First-principles data

formula & space group & case & functional & remark & calculated lowest direct bandgap [eV] & measured \\
\hline
BN & P-6m2, #187 & 2D form, 3 layers & HSE06@PBE & - & 5.933 & BN (hexagonal (layered), P63/mmc): smallest direct gap 6.42 eV (film, 300 K, photocurrent excitation spectroscopy) \\
HgCdBeSe$_3$ & P3m1, #156 & (11-20) surface, 8.1 Å film & DFT (PBEsol) & - & 1.358 & - \\
WS2 & P63/mmc & sheet, 1 layer & HSE06@PBE & - & 2.473 & bulk WS2 (P63/mmc): smallest direct gap 1.98 eV (300 K, A exciton transition energy, exciton binding not added) \\
Al$_2$GaAs$_3$ & P3m1, #156 & (11-20) surface, 10.1 Å film & DFT (PBEsol) & - & 1.005 & - \\
CuPt-ordered InAlP2 & R3m & - & HSE06 hybrid DFT & - & 2.260 & Al0.5In0.5P (alloy, F-43m): smallest direct gap 2.69 eV (film, 5 K) \\
t-HfO$_2$ & - & - & HSE06@PBE & - & 6.578 & HfO2 (monoclinic, P21/c): smallest direct gap 5.61 eV (powder, 300 K, diffuse reflectance) \\
3R-MoSSe & R3m, #160 & 2D form, 3 layers & HSE06@PBE & - & 0.899 & - \\
SnSi$_2$ & I4$_1$/amd, #141 & (101) surface, 8.0 Å film, hydrogen-capped & AM05 & - & 0.860 & - \\
TiSiO4 & P21 & (001) surface, 4.8 Å film & HSE06 hybrid DFT & - & 2.239 & - \\
karrooite (Ti$_2$MgO$_5$) & - & (001) surface, 5.0 Å film & DFT (PBEsol) & - & 3.099 & bulk Ti2MgO5 (Cmcm): band gap 3.6 eV (298 K) \\
wurtzite AlN & P63mc & (10-10) surface, 10.8 Å film & DFT-LDA & - & 2.834 & bulk AlN (P63mc): band gap 6.28 eV \\
Mg2PCl & P-6m2 & (11-20) surface, 13.4 Å film & HSE06@PBE & - & 2.367 & - \\
Janus PtSSe & - & 2D form, 2 layers & r2SCAN meta-GGA & - & 1.039 & - \\
ScInO$_3$ & C2/m, #12 & (100) surface, 11.5 Å film & LAK & - & 2.735 & - \\
monoclinic ZrO$_2$ & - & (010) surface, 7.8 Å film & DFT (PBEsol) & - & 2.143 & bulk ZrO2 (monoclinic, P21/c): smallest direct gap 5.3 eV (electron energy loss spectroscopy) \\
Ir2SbAsS2 & P21 & (001) surface, 17.7 Å film & DFT (PBEsol) & - & 0.570 & - \\
fluorite-type BaCl$_2$ & - & (111) surface, 8.4 Å film & HSE06@PBE & - & 6.734 & - \\
ordered GaAs$_{0.8}$Sb$_{0.2}$ & R3m, #160 & (11-20) surface, 6.1 Å film & DFT (PBEsol) & doubtful: the gap is so narrow that the bands may be crossed or inverted & 0.315 & - \\
SiGe & P-6m2 & (0001) surface, 12.9 Å film, hydrogen-capped & HSE06@PBE & - & 1.434 & - \\
K3P & P63/mmc & (0001) surface, 4.9 Å film & PBE0@PBE & - & 1.669 & - \\
anti-Ruddlesden–Popper Bi$_2$Ca$_4$O & - & - & r2SCAN meta-GGA & - & 1.490 & - \\
Ta$_3$N$_5$ & - & (001)-oriented slab, about 10 Å thick & HSE06@PBE & - & 2.573 & - \\
scheelite-type MoPbO$_4$ & - & - & RPBE & - & 2.892 & - \\
SnPbSe$_2$ & P4/nmm, #129 & (100) surface, 8.7 Å film & HSE06 hybrid DFT & - & 1.375 & - \\